CdZnS2 [Pmn21]; GGA-PBEsol; volume 21.8 Å³/atom
orthorhombic Sc$_{2}$Co$_{3}$Ir$_{3}$B$_{4}$ [Cmmm]; r²SCAN; volume 11.6 Å³/atom
tetragonal Ni$_{3}$RhZr$_{8}$ [P422]; SevenNet-l3i5 (machine-learned potential); volume 19.0 Å³/atom
cubic ScRh$_{3}$ [Pm$\bar{3}$m]; vdW-DF3-opt2; volume 14.8 Å³/atom; vs experimental value: volume = 14.81 Å³/atom (diffraction)
monoclinic SrBi$_{2}$O$_{4}$ [C2/m]; rVV10; volume 18.5 Å³/atom
orthorhombic CsGaH$_{2}$ [Cmcm]; TM; volume 21.6 Å³/atom
cubic ZrCuZn$_{2}$ [F$\bar{4}$3m]; DFT-LDA; volume 14.4 Å³/atom
ScGe2SbSe5 [Cm]; optB88-vdW; volume 26.3 Å³/atom